As measured, TiBaO3 (Amm2) has a volume of 12.87 Å³/atom (diffraction). Calculations on orthorhombic perovskite TiBaO3 with MACE-MPA-0 (machine-learned potential) yield a mean atomic volume of 13.5 Å3/atom.
With PET-OMat-S (machine-learned potential), we obtain for ordered AlP0.8As0.2 (I-4, No. 82) a mean atomic volume of 21.4 Å3/atom.
With PBEsol+D3(BJ), we obtain for KCaF3 (Pm-3m) a mean atomic volume of 16.7 Å3/atom.
Measurements on unstrained SnHgCu2Se4 (I-42m) find a volume of 24.25 Å³/atom (diffraction). Calculations on stannite SnHgCu2Se4 (+1.5% uniaxial strain along [001]) with DFT (PBEsol) yield a mean atomic volume of 24.2 Å3/atom.